{"compound": "CoAs", "space_group": "P6₃/mmc", "experiment": "CoAs (Pnma): band gap = 0 eV (metallic, no gap)", "method": "PW91", "calculated band gap [eV]": 0.00}
{"compound": "GaAl₂PN₄", "space_group": "Pmm2", "method": "r2SCAN+D3(BJ)", "electronic DOS in a window of about ±0.2 eV centered on the Fermi energy [states/eV per atom]": 0.110}
{"compound": "InGa₂Sb₃", "space_group": "P3m1", "method": "PBEsol", "cell length a [Å]": 4.419, "unit-cell parameter c [Å]": 10.85, "ρ_calc [g/cm³]": 5.607, "mean nearest-neighbour distance [Å]": 2.674}
{"compound": "HfReS₂Se₂", "space_group": "P6̄m2", "system": "+2.4% equibiaxial strain in (0001), other strain components zero", "method": "PBE", "electronic DOS in a window of about ±0.2 eV centered on the Fermi energy [states/eV per atom]": 0.390}